Simulation summary

1. orthorhombic perovskite LaGaO3: B3LYP electronic permittivity 4.35
2. antifluorite Rb2O: PBE0 formation energy -0.9 eV per atom; vs experimental value: formation enthalpy -330 kJ/mol (antifluorite, 298 K)
3. monoclinic Ca4GdO(BO3)3 (space group Cm): rVV10 volume 13 Å³ per atom; vs experimental value: volume 12.49 Å³/atom (diffraction)
4. Heusler Rh2CuSn (space group Fm-3m): PBE0 formation energy -0.6 eV per atom